First-principles data

When AsCeNiO [P4/nmm] is calculated with hybrid DFT (HSE06), the sizes of the largest moments within atomic spheres (Ce) is 0.89 μB. In experiments on AsCeNiO (P4/nmm), the ordered moment is 0.37 μB (for Ce, at 2 K, by neutron diffraction, on a powder).

When AcHgH2F8 [P-1] is calculated with hybrid DFT (HSE06), the sizes of the largest moments within atomic spheres (Hg) is 0.33 μB and the sizes of the largest moments within atomic spheres (F) is 0.17 μB.

When AgCs$_{2}$F$_{6}$Mg [P4/mmm] is calculated with hybrid DFT (HSE06), the sizes of the largest moments within atomic spheres (Ag) is 0.56 μB.

When BaCd$_{2}$F$_{7}$ [I4/mmm] is calculated with hybrid DFT (HSE06), the sizes of the largest moments within atomic spheres (F) is 0.48 μB.

When CoGeO$_{6}$Y$_{2}$ [P2$_{1}$/c] is calculated with hybrid DFT (HSE06), the sizes of the largest moments within atomic spheres (Co) is 2.62 μB.

When As$_{2}$Co$_{3}$O$_{8}$ [P2$_{1}$/c] is calculated with hybrid DFT (HSE06), the sizes of the largest moments within atomic spheres (Co) is 2.63 μB.

When GaGeSe$_{5}$Sr$_{2}$ [Cmc2$_{1}$] is calculated with hybrid DFT (HSE06), the sizes of the largest moments within atomic spheres (Se) is 0.13 μB and the sizes of the largest moments within atomic spheres (Ge) is 0.10 μB.

We ran hybrid DFT (HSE06) on Br$_{8}$Cs$_{2}$Mn$_{3}$ [C2/m] and found that its sizes of the largest moments within atomic spheres (Mn) is 4.56 μB.

We ran hybrid DFT (HSE06) on KHgRu2O8 [P-1] and found that its sizes of the largest moments within atomic spheres (Ru) is 0.55 μB and its sizes of the largest moments within atomic spheres (O) is 0.22 μB.

When NbO$_{4}$V [P2$_{1}$/c] is calculated with hybrid DFT (HSE06), the sizes of the largest moments within atomic spheres (V) is 1.51 μB.

When CrCu$_{2}$O$_{24}$P$_{6}$Ti$_{3}$ [R3] is calculated with hybrid DFT (HSE06), the sizes of the largest moments within atomic spheres (Cr) is 2.42 μB and the sizes of the largest moments within atomic spheres (Cu) is 0.53 μB.

When CrO$_{4}$RbSn [Pm] is calculated with hybrid DFT (HSE06), the sizes of the largest moments within atomic spheres (Cr) is 2.51 μB.

We ran hybrid DFT (HSE06) on F$_{6}$NiZn$_{2}$ [C2/m] and found that its sizes of the largest moments within atomic spheres (Ni) is 1.76 μB.

When Ca$_{2}$CoO$_{6}$W [R3] is calculated with hybrid DFT (HSE06), the sizes of the largest moments within atomic spheres (Co) is 2.61 μB.

When F$_{19}$Mn$_{12}$O$_{5}$ [P1] is calculated with hybrid DFT (HSE06), the sizes of the largest moments within atomic spheres (Mn) is 4.22 μB and the sizes of the largest moments within atomic spheres (O) is 0.11 μB.

We ran hybrid DFT (HSE06) on Cl$_{6}$Cs$_{2}$Ir [Fm-3m] and found that its sizes of the largest moments within atomic spheres (Ir) is 0.62 μB.